DFT results

Within PET-OMat-S (machine-learned potential), MoIr [R-3m] is found to have a cell volume per atom of 15.0 Å³ per atom. In the lab, MoIr (Pmma) shows a volume of 14.64 Å³/atom (diffraction).
Within LAK, cubic perovskite LiBaH₃ is found to have an incompressibility of 40 GPa.